Simulation summary

ZrTaN3 (Pnma); r²SCAN; bulk modulus 284 GPa
Sr2IrO4 (I4_1/acd); r²SCAN; bulk modulus 142 GPa; vs experimental value: bulk modulus = 162 GPa (20 K, synchrotron powder XRD in a diamond anvil cell with helium)
Ti7Si (Im-3m); r²SCAN; bulk modulus 114 GPa
MoF3 (Cmcm); r2SCAN+U; bulk modulus 26 GPa
Mg4NiO5 (I4/m); r²SCAN; bulk modulus 175 GPa
ZnSiO3 (Cm); r²SCAN; bulk modulus 77 GPa; vs experimental value: ZnSiO3 (ilmenite): bulk modulus = 216 GPa (K' assumed 4, static compression XRD)
ScMnAu4 (P4/mmm); r²SCAN; bulk modulus 129 GPa
CaAl2F8 (C2/m); r²SCAN; bulk modulus 75 GPa
Na4Fe2RuOsO12 (P-1); r2SCAN+U; bulk modulus 126 GPa
Ti5Mn4 (I4/mmm); PBEsol; bulk modulus 166 GPa
HgMnS2 (Pna2_1); r²SCAN; bulk modulus 59 GPa
ScMnNi (Imma); r²SCAN; bulk modulus 111 GPa